First-principles data

Al (aluminum) (+0.5% (110) biaxial strain) was studied in r2SCAN (remark: doubtful: the k-mesh, or the interpolation on it, may be too coarse), where its intrinsic resistivity at 300 K equals 2.2 uOhm cm. Measurements on unstrained Al (Fm-3m) find a resistivity of 2.6 μΩ cm (bulk).
HfWC (space group P3m1) was studied in PBEsol (remark: doubtful), where its intrinsic resistivity at 300 K equals 90.1 uOhm cm.
Within PBEsol, CoNiSi4 (space group P4/mmm) is found to have an intrinsic resistivity at 300 K of 7.0 uOhm cm.
D022 titanium trialuminide (+1.6% axial strain in the [001] direction) was studied in PBEsol, where its intrinsic resistivity at 300 K equals 9.7 uOhm cm. Experiment gives TiAl3 (I4/mmm) a resistivity of 20 μΩ cm (film, approximate value).
Within r2SCAN, rock-salt lutetium monosulfide (space group Fm-3m) ((001) biaxial strain, ε_∥ = +1.5%, ε_⊥ = 0) is found to have an intrinsic resistivity at 300 K of 40.1 uOhm cm.
Within PBEsol, NiAgCu2 (space group I4/mmm) is found to have an intrinsic resistivity at 300 K of 2.6 uOhm cm.
Within PBEsol, NiSi2 (space group Fm-3m) (-0.75% uniaxial strain along [001]) is found to have an intrinsic resistivity at 300 K of 11.1 uOhm cm. Experiment gives unstrained NiSi2 (Fm-3m) a resistivity of 50 μΩ cm (approximate value, silicide formed at 750 C).
AuGa2 (space group Fm-3m) was studied in PBEsol, where its intrinsic resistivity at 300 K equals 9.7 uOhm cm. Experimentally, it has a resistivity of 13 μΩ cm (295 K, quoted from Jan et al.).
ScAu2 (space group I4/mmm) was studied in r2SCAN, where its intrinsic resistivity at 300 K equals 10.0 uOhm cm.
WMoC (space group R3m) was studied in PBEsol, where its intrinsic resistivity at 300 K equals 12.1 uOhm cm.
Al2Cu (space group P-3m1) was studied in PBEsol, where its intrinsic resistivity at 300 K equals 5.3 uOhm cm. Experimentally, Al2Cu (I4/mcm) has a resistivity of 6.5 μΩ cm (295 K).
fluorite-type vanadium dihydride was studied in r2SCAN, where its intrinsic resistivity at 300 K equals 14.4 uOhm cm.
Within PBEsol, CoCuAl2 (space group Fm-3m) is found to have an intrinsic resistivity at 300 K of 9.9 uOhm cm.
Zr2Ag (space group I4/mmm) was studied in r2SCAN, where its intrinsic resistivity at 300 K equals 25.4 uOhm cm.
alpha-Zr (space group P63/mmc) was studied in r2SCAN, where its intrinsic resistivity at 300 K equals 42.0 uOhm cm. As measured, it has a resistivity of 40 μΩ cm (α hcp).
white tin (tin) (+0.8% (001) biaxial strain) was studied in PBEsol, where its intrinsic resistivity at 300 K equals 9.9 uOhm cm. As measured, unstrained Sn (I41/amd) has a resistivity of 11.5 μΩ cm (293 K, bulk).